{"formula": "cubic NbRu3B", "sg": "Pm-3m", "xc": "HISS+SOC", "electronic density of states near the Fermi level (within about 0.2 eV) [states/eV per atom]": 0.180, "arithmetic mean of the Voigt and Reuss shear moduli [GPa]": 212.7, "E_Hill [GPa]": 521.9, "elastic tensor component C11 [GPa]": 681.5, "elastic tensor component C12 [GPa]": 137.0, "elastic tensor component C44 [GPa]": 180.2}
{"formula": "monoclinic ordered Cs1.5K0.5AuAs", "sg": "Pm", "xc": "r²SCAN+D4", "remark": "doubtful: it includes the strain energy of another functional's geometry", "heat of formation [eV atom⁻¹]": -0.58}
{"formula": "rhombohedral CdGeIn4O8", "sg": "R3m", "xc": "SevenNet-l3i5 (machine-learned potential)", "elastic tensor component C44 [GPa]": 28.12, "polycrystalline Poisson's ratio ν (Hill average)": 0.358, "isotropic aggregate V_P [km s⁻¹]": 4.952, "transverse sound velocity v_t of the polycrystalline aggregate [km s⁻¹]": 2.326, "Debye temperature from elastic wave velocities [K]": 319.9}
{"formula": "hexagonal Cd2MnS3", "sg": "P6_3mc", "case": "on the lattice of Cd2ZnS3", "xc": "r²SCANh", "magnetization M [Bohr magnetons per atom]": 0.83}
{"formula": "IrNi2MgB", "sg": "P4/mmm", "xc": "PET-OMat-S (machine-learned potential)", "arithmetic mean of the Voigt and Reuss shear moduli [GPa]": 85.20, "E_Hill [GPa]": 220.1, "elastic tensor component C11 [GPa]": 321.2, "elastic tensor component C12 [GPa]": 87.23, "elastic tensor component C13 [GPa]": 79.72, "elastic tensor component C33 [GPa]": 467.8}
{"formula": "monoclinic ordered GaTeBr0.5I0.5", "sg": "Cm", "xc": "DD-r²SCANH", "theoretical band gap [eV]": 2.34}
{"formula": "tetragonal AgReO4", "sg": "I-4", "xc": "DD-r²SCANH", "theoretical smallest direct gap [eV]": 6.210}
{"formula": "tetragonal NbCu3", "sg": "I4/mmm", "xc": "PET-OMat-S (machine-learned potential)", "V/N [Å³ per atom]": 13.5}
{"formula": "CaZrPbO5", "sg": "P-1", "xc": "GGA-PBEsol", "V/N [Å³ per atom]": 14.0}
{"formula": "Zr2Mo3Ir", "sg": "R-3m", "xc": "HSE06", "heat of formation [eV atom⁻¹]": -0.33}
{"formula": "3R-AgInO2", "case": "+2.4% uniaxial strain along [1-100]", "xc": "PET-OMat-S (machine-learned potential)", "ΔE vs. the undeformed cell [meV/atom]": 3.203, "axial stress under uniaxial loading (tensile positive) [GPa]": 2.778}
{"formula": "V2PtSi2", "sg": "Immm", "case": "on the lattice of V2NiSi2", "xc": "HSE06", "electronic density of states near the Fermi level (within about 0.2 eV) [states/eV per atom]": 0.352}
{"formula": "SrB2C2", "sg": "I4/mcm", "xc": "LDA", "V/N [Å³ per atom]": 11.3}
{"formula": "trigonal Th2NAsO", "sg": "P3m1", "xc": "PET-MAD-S 1.6 (machine-learned potential)", "V/N [Å³ per atom]": 19.8}
{"formula": "hexagonal Mn3Ge", "sg": "P6_3/mmc", "case": "+1.6% biaxial strain in the (0001) plane", "xc": "PET-OMat-S (machine-learned potential)", "V/N [Å³ per atom]": 12.1}
{"formula": "chalcopyrite NaPN2", "sg": "I-42d", "xc": "GGA-PBEsol", "V/N [Å³ per atom]": 10.9, "expt.": "volume 10.78 Å³/atom (diffraction)"}